Computed values

| crystal | symmetry | case | method | V/N [Å3/atom] | measured |
|---|---|---|---|---|---|
| Hf3AuZn2 | P-3m1 | - | PET-MAD-S 1.6 (machine-learned potential) | 18.3 | - |
| rutile titanium(IV) oxide | - | uniaxial strain ∥ [001]: -2.4% | r²SCAN | 10.3 | unstrained TiO2 (P42/mnm): volume 10.39 Å³/atom (300 K, diffraction) |